Computed values

Task: estimate the DFT (LDA) result for Si [Pm-3m] (started as R-3m).
Answer: density of electronic states g(E) within roughly 0.4 eV on either side of the Fermi level 0.435 states/eV per atom and relative total energy (Pm-3m phase taken as zero) 2.37 meV per atom

Task: estimate the DFT (r2SCAN) result for orthorhombic silver telluride (Ag2Te) [#64].
Answer: density of electronic states g(E) within roughly 0.2 eV on either side of the Fermi level 0.062 states/eV per atom and relative total energy (P21/c phase taken as zero) 40.79 meV per atom

Q: What does DFT (r2SCAN) give for orthorhombic In3P2Sb [#20] (remark: doubtful: it includes the strain energy of another functional's geometry)?
A: The E_f is -0.3 eV/atom.

Q: What does r2SCAN0 give for orthorhombic LaY3N4 [#65] (+2% biaxial strain in the (001) plane)?
A: The calculated smallest valence-to-conduction band gap at the same k-point is 2.040 eV.

Task: estimate the PET-MAD-S 1.6 (machine-learned potential) result for monoclinic ordered Sn0.5Si2.5Ge2C [#8] (+1.6% uniaxial strain along [100]).
Answer: volume 18 Å^3/atom

Q: What does DFT-PBE give for kesterite Cu2ZnSnSe4 [I-4]?
A: The a-axis lattice constant is 5.769 Å, the lattice parameter c is 11.53 Å, the mass density is 5.426 g/cm3 and the average nearest-neighbor distance ⟨d_NN⟩ is 2.468 Å.
As measured, it has a = 5.694, c = 11.353 Å (300 K, powder XRD) and a density of 5.67 g/cm³.

Q: What does DFT-PBE give for orthorhombic rhenium tetraboride (ReB4) [#71] (+1.5% biaxial strain in the (010) plane)?
A: The d_max from Re to its first coordination shell is 2.315 Å and the out-of-plane strain ε_⊥ for the (010) orientation is -0.869 %.

Q: What does DFT-PBE give for trigonal AgBi2Sb2 [#164] (at 2 GPa)?
A: The volume is 27 Å^3/atom.

Task: estimate the SevenNet-l3i5 (machine-learned potential) result for Mg3SeTe2 [P63mc].
Answer: E_f -1.0 eV/atom

Q: What does PET-OMat-S (machine-learned potential) give for TiBiSc2O6 [R32] (at 6 GPa)?
A: The volume is 12 Å^3/atom.

Q: What does DFT-PBE give for Cr3Si-type V3Ni?
A: The mass density is 6.898 g/cm3, the average nearest-neighbor distance ⟨d_NN⟩ is 2.404 Å, the a-axis lattice constant is 4.670 Å and the Ni-site bond length averaged over the 12 nearest neighbours is 2.611 Å.
As measured, it has a = 4.708 Å (A15).

Q: What does DFT (r2SCAN) give for rhombohedral Zn2HfSnO6 [#146] (at 4 GPa)?
A: The calculated smallest valence-to-conduction band gap at the same k-point is 3.503 eV.